crystal & symmetry & experiment & functional & V/N [Å³ per atom] \\
\hline
FrK2Ag2AuBi2 & C2/m & - & HSE06 & 35.2 \\
MgZrAl & P-62m & - & PBEsol & 19.5 \\
TiMoAl4 & Imma & - & r2SCAN & 15.4 \\
Al2PSb & Pmn21 & - & vdW-DF2 & 26.4 \\
Pt2Ni3B2 & C2/m & - & r²SCAN+rVV10 & 10.4 \\
Ca2CdAsSb & Cmc21 & - & LDA & 25.8 \\
CoAl & P3m1 & - & r2SCAN & 12.6 \\
Y2Pt2Sn3 & P-1 & - & PBEsol & 21.9 \\
MnNi3 & I4/mmm & MnNi3 (Pm-3m): volume = 11.60 Å³/atom (diffraction) & PET-OMat-S (machine-learned potential) & 11.3 \\
FrCsH2O2 & Cm & - & r²SCAN+D3(BJ)-ATM & 18.9 \\
Au6InSb & P-6m2 & - & PBEsol & 18.4 \\
CsRbPdH4 & I-4m2 & - & AM05 & 23.4 \\
Se3S5 & P1 & - & rev-vdW-DF2 & 25.8 \\
BaY2O2 & I4/mmm & - & LDA & 26.3 \\
TiP2O6F2 & P-3 & - & SevenNet-l3i5+D3(BJ) (machine-learned potential) & 13.3 \\
FeCoPd2As2 & P-4m2 & - & PBEsol & 13.5 \\